First-principles data

The (11-20) surface of GeSi6C (space group R3m) (5.5 Å film) was studied in PBEsol, where its workfunction equals 5.0 eV.
Within r2SCAN+SOC, a (11-20)-oriented ordered Sc2CS0.5Se0.5 surface (space group P-6m2) (slab thickness = 6.9 Å) is found to have an electron affinity (EA) of 3.1 eV.
a (11-20)-oriented SnSi3CGe3 surface (space group R3m) (slab thickness = 9.6 Å) was studied in PBEsol, where its density of electronic states g(E) within roughly 0.2 eV on either side of the Fermi level equals 0.260 states/eV per atom.
Cr_Co in CoPtF6 (space group P-31c) (25% Cr doping) was studied in r2SCAN+SOC, where its total spin magnetic moment of the cell equals 10.98 Bohr magnetons, its largest atomic spin magnetic moment equals 2.745 Bohr magnetons and its largest magnitude of the atomic orbital moment μL equals 0.077 Bohr magnetons.
Within SCAN+rVV10, NbMoGe4 (space group C2/m) (remark: doubtful: it includes the strain energy of another functional's geometry) is found to have an E_f of -0.3 eV/atom.
RhPoBr (space group C2/m) was studied in BEEF-vdW, where its calculated band gap equals 0.6 eV.
A neutral Fe vacancy in LaFeCoB2 (space group I-4m2) (25-atom cell) was studied in HSE06, where its density of electronic states g(E) within roughly 0.4 eV on either side of the Fermi level equals 0.356 states/eV per atom.
Within optPBE-vdW, Sb_Si (4-fold site) in Si5C3 (space group I-42m) (10% Sb doping) is found to have a calculated E_gap (HOMO-LUMO) of 0.000 eV.
Within PBEsol, I substituting for Cl in RbBr2Cl (space group P-1) (1 in 6) is found to have an a of 6.246 Å, a length of lattice vector b of 7.048 Å, a c of 8.678 Å, an average distance from the dopant atom to the nearest neighboring atom of 2.727 Å and a relative change in mean atomic volume of -3.482 %.
Within HSE06, a (100)-oriented Hg2ZnTe3 surface (space group I-4m2) (slab thickness = 6.7 Å) is found to have a calculated band gap of 1.6 eV.
Within r2SCAN+SOC, V_Cu (q = 0) in Y2CuSe (space group R-3m) (28-site supercell, all Δμ = 0 relative to the elemental phases) is found to have a defect formation energy of 0.4 eV.
Within HSE06, a (010)-oriented Y2IrSi surface (space group Amm2) (slab thickness = 6.2 Å) is found to have a calculated band gap of 0.0 eV.
Within r2SCAN, W_V in CaV2O5 (space group Pmmn) (site fraction 1/8) (remark: doubtful) is found to have a total spin magnetic moment of the cell of 0.146 Bohr magnetons and a largest atomic spin magnetic moment of 0.929 Bohr magnetons.
Within r2SCAN, Zn_Al (site 3 of 8) in Ti2TaMoAl8 (space group Pmm2) (site fraction 1/16) is found to have a density of electronic states g(E) within roughly 0.4 eV on either side of the Fermi level of 0.473 states/eV per atom.
Within optB88-vdW, the (010) surface of RhCu5Al6 (space group Cmmm) (18.9 Å film) is found to have a workfunction of 4.8 eV.
Bi_Te (site 3 of 7) in ordered Hg0.125Zn0.875Se0.125Te0.875 (space group Pm) (site fraction 1/14) was studied in SevenNet-0 (machine-learned potential), where its energy of substitution equals 1.0 eV.
Within PBEsol+D4, Ba3SiS5 (space group P-43m) is found to have a volume per atom of 30 Å3/atom. As measured, Ba3SiS5 (Pnma) has a volume of 27.44 Å³/atom (diffraction).
Within RS-DDH, Mn_Li (site 2 of 2) in Cs2Li3GaO4 (space group Ibam) (site fraction 1/12) (remark: doubtful: the moment doesn't fit the electron count, so bands are partly filled on this k-mesh) is found to have a calculated maximum gap around the Fermi energy of 3.313 eV, a calculated E_gap (HOMO-LUMO) of 0.000 eV, a total spin magnetic moment of the cell of 4.5 Bohr magnetons and a largest atomic spin magnetic moment of 4.038 Bohr magnetons.
Within r2SCAN+D3(BJ)-ATM, V_Al (q = 0) (site 3 of 3) in CaCu6Al6 (space group C2/m) (26-site supercell, all Δμ = 0 relative to the elemental phases) is found to have a defect formation energy of 2.1 eV.
The (010) surface of scandium aluminate (ScAlO3) (space group P2_1/m) (slab thickness = 9.7 Å) was studied in HSE06, where its calculated Eg^dir equals 5.105 eV.
Y_Ir in MoIr3 (space group P6_3/mmc) (site fraction 1/18) was studied in HSE06, where its density of electronic states g(E) within roughly 0.4 eV on either side of the Fermi level equals 0.532 states/eV per atom.
ordered NbMo0.5W1.5CrN2 (space group I4mm) was studied in PBEsol+DMFT, where its calculated band gap equals 0.0 eV.
Within HSE06, CdInSbS (space group R3m) is found to have a calculated Eg^dir of 0.274 eV.
a (010)-oriented Ba2Ir2BGe2 surface (space group C2/m) (slab thickness = 6.4 Å) was studied in PBEsol, where its workfunction equals 3.2 eV.
Ca3Pt4Zn7 (space group P-1) was studied in PBEsol, where its density of electronic states g(E) within roughly 0.4 eV on either side of the Fermi level equals 0.384 states/eV per atom.
Within PBEsol, a thin (100)-oriented layer of RhCo2Pt (ca. 7 Å thick, outermost cobalt exchanged for nickel) is found to have a workfunction of 5.1 eV.
Within TASK, a nanosheet of Cu2TiTe3 (space group P2_1/m) (N = 2 layers) is found to have a valence band maximum below the vacuum level of 4.3 eV.
Fe5Al6 (space group Immm) was studied in PBEsol, where its minimum optical phonon frequency ω_min at the Γ point (imaginary modes negative) equals 115.4 cm⁻¹.
Within SevenNet-l3i5 (machine-learned potential), ordered Ta0.5Nb0.5W0.5Mo1.5 (space group P2_1/m) is found to have a Hill-averaged shear modulus GH of 44.68 GPa, an E_VRH of 125.9 GPa, a polycrystalline Poisson's ratio ν (Hill average) of 0.409, a longitudinal wave speed cL in a polycrystal of 4.844 km/s, a S-wave velocity of the polycrystalline material of 1.899 km/s and a Debye temperature from elastic constants of 250.9 K.
Within r2SCAN, a (001)-oriented MnAlSi surface (space group P4/nmm) (slab thickness = 5.7 Å) (remark: doubtful) is found to have a total magnetic moment per atom of 1.2 Bohr magnetons per atom.
Sc3Sb2S (space group P-3m1) was studied in PBEsol, where its E_f equals -1.3 eV/atom.
Within r2SCAN, Cu_Ni in L12 PtNi3 (site fraction 1/24) is found to have a density of electronic states g(E) within roughly 0.4 eV on either side of the Fermi level of 1.105 states/eV per atom, a spin polarization P close to the Fermi level of -71.61 %, a total spin magnetic moment of the cell of 22.34 Bohr magnetons and a largest atomic spin magnetic moment of 0.941 Bohr magnetons.